Computed values

β-lithium phosphate by MACE-MPA-0 (machine-learned potential) -> atomic volume 10 Å³ per atom; vs experimental value: volume = 9.72 Å³/atom (diffraction)
GeBi₃SbTe₇ (P3m1, trigonal) by r2SCAN+rVV10 -> m_e* 0.15 m_0
W₂N (ditungsten nitride) (I4₁/amd, tetragonal) by TPSS (remark: doubtful: it includes the strain energy of another functional's geometry) -> ΔE_f -0.1 eV atom⁻¹; vs experimental value: W2N (Fm-3m): formation enthalpy = -17.2 kcal/mol (298 K)
In4Al2PSb5 (P3m1) by DFT (r2SCAN) -> unit-cell edge length a 4.450 Å, unit cell dimension c 22.10 Å, ρ 5.051 g/cm3, average nearest-neighbour interatomic distance 2.701 Å
Li₂PdIn (F4̄3m, cubic), uniaxially strained by +2% along [111], zero transverse strain by PET-OMat-S (machine-learned potential) -> E_strain 2.022 meV/atom, longitudinal stress in uniaxial tension (+) or compression (−) 1.901 GPa
ordered ScI₁.₅Br₁.₅ (R3, rhombohedral) by vdW-DF-cx -> ΔE_f -2.1 eV atom⁻¹
ZrSiO₄ (zirconium silicate) (Cmmm, orthorhombic) by DFT-PBEsol -> lowest ω_opt(Γ) (< 0 if imaginary) 133.7 1/cm, average high-frequency dielectric constant 4.587; vs experimental value: ZrSiO4 (phase not stated): electronic permittivity = 3.8 (from refractive index squared)
AlB₅N₆ (Amm2, orthorhombic), at a pressure of 2 GPa by rev-vdW-DF2 -> unit-cell edge length a 6.327 Å, cell length b 2.588 Å, unit cell dimension c 13.75 Å, ρ 2.434 g/cm3, average nearest-neighbour interatomic distance 1.475 Å, minimum first-shell coordination distance d_min of Al 1.670 Å
Sn4SSe5Te2 (P3m1), +3% biaxial strain in the (0001) plane, other dimensions held by PBE+D3 -> average DOS within approximately ±0.4 eV of the Fermi level 0.283 states/eV per atom, average of the two in-plane principal stresses (tension taken as positive) 2.838 GPa
ordered Zr₀.₅Ti₀.₅N (P4/mmm, tetragonal) by SevenNet-0 (machine-learned potential) -> bulk modulus B_0 270 GPa
KMnSb (P4/nmm, tetragonal) by DFT (LDA) -> max. atomic spin moment m_s 3.520 μB; vs experimental value: ordered moment = 4 μB (for Mn, give or take 0.1, at 11 K, by neutron diffraction, on a powder)
LaB₆ (lanthanum hexaboride) (Pm3̄m, cubic), lattice fixed to that of CaB₆ by DFT-PBE -> ν_H 0.203, isotropic aggregate V_P 8.621 km/s, polycrystalline shear wave velocity 5.261 km/s, θ_D from elastic constants 797.7 K; vs experimental value: unstrained LaB6 (Pm-3m): Poisson's ratio = 0.2, Debye temperature = 404 K (298 K, from elastic constants, derived from measured elastic constants)
ordered Hf₀.₅Ti₀.₅N (C2, monoclinic), under biaxial strain of +2.4% in the (001) plane, other dimensions fixed by PET-MAD-S 1.6 (machine-learned potential) -> E_strain 19.36 meV/atom, average of the two in-plane principal stresses (tension taken as positive) 11.57 GPa
NaBiHf₂O₆ (I4̄2m, tetragonal) by MACE-MPA-0+D3(BJ) (machine-learned potential) -> ΔE_f -2.9 eV atom⁻¹
rock-salt LaN (Fm-3m) by PBE+D4 -> bulk modulus B_0 127 GPa; vs experimental value: bulk modulus = 135 GPa (rocksalt (B1), powder, 300 K, high-pressure XRD)
NiCu8Sn3 (I-4m2) by DFT-PBE -> average DOS within approximately ±0.4 eV of the Fermi level 0.280 states/eV per atom
WTi₃O₈ (C222, orthorhombic), (010) plane strained biaxially by -3% by SevenNet-l3i5 (machine-learned potential) -> E_strain 14.79 meV/atom, average of the two in-plane principal stresses (tension taken as positive) -6.184 GPa
ordered Hf₀.₇₅Zr₀.₂₅S₂ (Pmm2, orthorhombic) by DFT-PBEsol -> hole conductivity effective mass (directional harmonic mean) 0.348 m_0
Al₅InGa₂Sb₂As₆ (Pm, monoclinic), -1% uniaxial deformation along [010] by DFT-PBE -> hole conductivity effective mass (directional harmonic mean) 0.285 m_0
ZrMoS₄, ultrathin sheet by DFT (LDA) -> electron work function 6.3 eV
Ag₂CaNI (P4/mmm, tetragonal) by hybrid DFT (HSE06) -> calculated minimum direct band gap 2.062 eV
zinc-blende GaAs (F-43m), -1% biaxial strain in the (110) plane by DFT-PBEsol -> atomic volume 22 Å³ per atom; vs experimental value: unstrained GaAs (F-43m): volume = 22.59 Å³/atom (diffraction)
HgSn₂Zn₃O₆ (Pmm2, orthorhombic), at a pressure of 6 GPa by PBE+D3(BJ) (remark: doubtful) -> average DOS within approximately ±0.4 eV of the Fermi level 0.094 states/eV per atom
Re₃Si (Pm3̄n, cubic) by BLYP -> calculated VBM–CBM gap 0.0 eV
β-NiMn, (001) plane strained biaxially by -1% by MEAM (force field) -> lowest ω_opt(Γ) (< 0 if imaginary) 279.6 1/cm
MoReSe₄, ultrathin sheet, lattice fixed to that of MoReS₄ by DFT-PBE -> average nearest-neighbour interatomic distance 2.517 Å, distance between the outermost atomic planes 3.692 Å, average distance from the Se site to its 3 nearest neighbors 2.537 Å
ScGe₂SbSe₅ (P3m1, trigonal) by LDA+SOC -> m_e* 0.19 m_0
Hf₃WTi₂N₆ (C2/m, monoclinic) by DFT (r2SCAN) -> average DOS within approximately ±0.4 eV of the Fermi level 0.410 states/eV per atom
Ni₂Pt₂GeSi₃ (Pm, monoclinic), -0.8% uniaxial deformation along [010] by DFT-PBE (remark: doubtful: the k-mesh, or the interpolation on it, may be too coarse) -> average DOS within approximately ±0.2 eV of the Fermi level 0.298 states/eV per atom
AlAgCu₂ (P3̄m1, trigonal) by PET-OMat-S (machine-learned potential) -> atomic volume 14 Å³ per atom
BaSrTi₂O₆ (BST50) (Imm2, orthorhombic) by DFT-PBEsol -> calculated VBM–CBM gap 2.1 eV; vs experimental value: Ba0.5Sr0.5TiO3 (alloy, Pm-3m): optical gap = 3.2 eV (film, spin-coated at 8000 rpm on Si(100), annealed 850 C, reflectance Tauc plot)
Ti2Te3S, sheet, on the lattice of Mo2Te3S by PW91 (remark: doubtful) -> electron work function 4.9 eV